Computed values

Compound	Symmetry	System	Functional	Remark	Result	measured
rhombohedral Pb3HgSnTe5	R3m	-	DFT-PBEsol	without LO-TO splitting	top optical phonon 128 cm⁻¹	-
tetragonal RbLiWO4	I-4	-2.4% uniaxial strain parallel to [001]	PET-OMAD-S (machine-learned potential)	-	volume 18.3 Å³ per atom	-
trigonal B4P3Sb	P3m1	-0.5% uniaxial strain parallel to [1-100]	DFT-HSE06	-	theoretical band gap 0.59 eV	-
trigonal Na2NiO2	P-3m1	-	PBEsol+U	doubtful	volume 14.5 Å³ per atom	Na2NiO2 (Cmc21): volume = 11.84 Å³/atom (diffraction)
monoclinic Bi4S4I3Cl	Cm	-	PET-OMat-S+D3(BJ) (machine-learned potential)	-	shear modulus (Hill average) 11.58 GPa; Young's modulus (Hill average) 29.53 GPa; Poisson's ratio (Hill average) 0.275	-
cubic VGe	P2_13	-	DFT-r2SCAN	-	energy of formation -0.26 eV per atom	-
ZnAlInO4	Imma	-	DFT-r2SCAN	-	energy of formation -2.25 eV per atom	-
tetragonal Mg2CuGaSe4	I-42m	+1.6% uniaxial strain parallel to [110]	DFT-PBEsol	-	theoretical smallest direct gap 0.895 eV	-
TiSi2-type RuAl2	-	-	TPSSh	-	theoretical band gap 0.56 eV	band gap = 0.3 eV (polycrystal, 95% dense, Arrhenius fit of resistivity above 500 K)
tetragonal V3Mn2Fe	P4/mmm	-	DFT-PBEsol	-	lattice constant a 2.838 Å; lattice constant c 8.486 Å; density 7.739 g/cm³; mean distance to the nearest neighbour 2.447 Å	-
monoclinic CdHg2ZnS4	Cm	-0.5% uniaxial strain parallel to [100]	DFT-r2SCAN	-	theoretical band gap 0.73 eV	-
BaFBr	P-6m2	on the lattice of BaFI	HSE06+BSE	-	binding energy of the lowest direct exciton 0.685 eV; energy of the lowest bright exciton 4.831 eV; refractive index at 589 nm with excitons 1.875	unstrained BaFBr (P4/nmm): refractive index = 1.724 (powder, at 589 nm, along c, grain immersion in white light)
hexagonal Ni6AgSb	P-6m2	fixed Ni6InSb cell	DFT-r2SCAN	without LO-TO splitting	top optical phonon 256 cm⁻¹	-
orthorhombic Nb4TeSe	Imma	-	SCAN+rVV10	-	volume 20.6 Å³ per atom	-
tetragonal SrMgZrPt2	I-4m2	-	DFT-HSE06	-	elastic constant C33 141.7 GPa; elastic constant C44 18.77 GPa; Poisson's ratio (Hill average) 0.359; longitudinal speed of sound in a polycrystal 3.768 km/s; transverse speed of sound in a polycrystal 1.768 km/s; elastic Debye temperature 209.1 K	-
monoclinic CsNaCdO2	C2/m	-	DFT-r2SCAN	without LO-TO splitting	top optical phonon 466 cm⁻¹	-
SrTiN2	R-3m	-	DFT-r2SCAN	-	volume 12.8 Å³ per atom	-
cubic InAuSn	F-43m	-	DFT-PBEsol	without LO-TO splitting	top optical phonon 115 cm⁻¹	-
MgLaAgSiGe	C2221	-	DFT-PBEsol	-	energy of formation -0.54 eV per atom	-
rhombohedral BaBi2B2O7	R32	-	MACE-MPA-0+D3(BJ) (machine-learned potential)	-	energy of formation -2.19 eV per atom	-
rhombohedral AsAt3	R-3	pressurized to 1.5 GPa	DFT (LDA)	-	lowest optical phonon at the zone centre (negative if imaginary) 36.79 cm⁻¹	-
rhombohedral Li2NaInCl6	R3	-	DFT-r2SCAN	-	lowest optical phonon at the zone centre (negative if imaginary) 88.66 cm⁻¹; mean electronic relative permittivity 2.887; long-wavelength refractive index (mean over directions) 1.699; birefringence (extraordinary less ordinary index) -0.007	-
rhombohedral YAlCO	R-3m	-	DFT-HSE06	-	theoretical smallest direct gap 2.008 eV	-
Eu3Bi2	P-3m1	-	SevenNet-0 (machine-learned potential)	-	shear modulus (Hill average) 7.21 GPa; Young's modulus (Hill average) 19.99 GPa; elastic constant C11 40.14 GPa; elastic constant C12 25.58 GPa; elastic constant C13 23.65 GPa; elastic constant C33 39.14 GPa	-